Calculated properties

At the SevenNet-0 (machine-learned potential) level, Sn replacing Al (Sn(Al)) in rhombohedral scandium zinc aluminum oxide ScZnAlO₄ in R3m (1 of 4 replaced) shows a substitution energy of 5.18 eV.

According to DFT-PBEsol, the (110) L10 CuNi surface in P4/mmm (3.5 Å thick film) has a surface energy of 2.24 J/m².

Measurements on bulk NbAs2 (C2/m) find a band gap of 0 eV (a metal, no gap). According to DFT-PBE, the (110) face of monoclinic NbAs₂ (niobium diarsenide) in C2/m (12.4 Å thick film) has a calculated band gap of 0.00 eV.

At the DFT (r2SCAN) level, the (110) face of tetragonal Hf₂Pd intermetallic in I4/mmm (4.6 Å thick film) shows a density of states within about 0.2 eV of the Fermi level of 1.070 states/eV per atom.